Simulation summary

compound	space group	system	functional	remark	result	experimental value
tetragonal La2TiN2S2	I4/mmm, tetragonal	-	r2SCAN	-	computed smallest direct gap 0.707 eV	-
Ga4B3P7	Imm2	-	HSE06	-	computed smallest direct gap 1.572 eV	-
delafossite copper aluminum oxide	R-3m, rhombohedral	uniaxial strain ε = +3% along [1-100]	HSE06	doubtful: the result may have an error that comes from the set-up or the analysis	computed smallest direct gap 4.003 eV; uniaxial stress, positive in tension 7.413 GPa	-
Fr2NiH4	I4/mmm	-	HLE17	-	computed smallest direct gap 2.321 eV	-
InS	Pnnm	+0.5% uniaxial strain along [001]	HSE06	-	computed smallest direct gap 2.662 eV; hole mass (harmonic mean over directions) 0.684 m_e; energy relative to the unstrained cell 0.155 meV/atom; uniaxial stress, positive in tension 0.365 GPa	unstrained InS (orthorhombic, Pnnm): smallest direct gap = 2.58 eV (single crystal, 10 K, optical absorption)
orthorhombic aluminum monoxide	Imm2, orthorhombic	-1% (010) biaxial strain	PBE0	-	computed smallest direct gap 3.963 eV	-
orthorhombic hafnium oxide	Pmn21, orthorhombic	shear strain of +1.12% between the [100] and [010] directions	r2SCAN	-	computed smallest direct gap 4.637 eV	unstrained HfO2 (monoclinic, P21/c): smallest direct gap = 5.61 eV (powder, 300 K, diffuse reflectance)
AlBN2	R3m	on the lattice of GaBN2	WC	-	computed smallest direct gap 3.874 eV	-
rhombohedral CsYS2	R-3m, rhombohedral	-	r²SCAN0	-	computed smallest direct gap 4.664 eV	-
tetragonal B4P3As	I-42m, tetragonal	uniaxial strain ε = -3% along [001]	LDA	-	computed smallest direct gap 0.931 eV	-
monoclinic C4O2S4	P21/c, monoclinic	-	B3LYP	-	computed smallest direct gap 3.984 eV	-
monoclinic Ge6S3Se2Te	Cm, monoclinic	+2.4% (001) biaxial strain	r2SCAN	-	computed smallest direct gap 0.286 eV	-
monoclinic CuHg2ScSe4	Cm, monoclinic	-	HSE06	-	computed smallest direct gap 1.105 eV	-
rhombohedral K2CdSnI6	R3, rhombohedral	+2% (0001) biaxial strain	MGGAC	-	computed smallest direct gap 2.314 eV	-
Li5PTe	P4/mmm	-	LDA	-	computed smallest direct gap 1.683 eV	-
triclinic Ba8Sn3GeP8	P1, triclinic	-0.8% (001) biaxial strain	HSE06	-	computed smallest direct gap 0.898 eV	-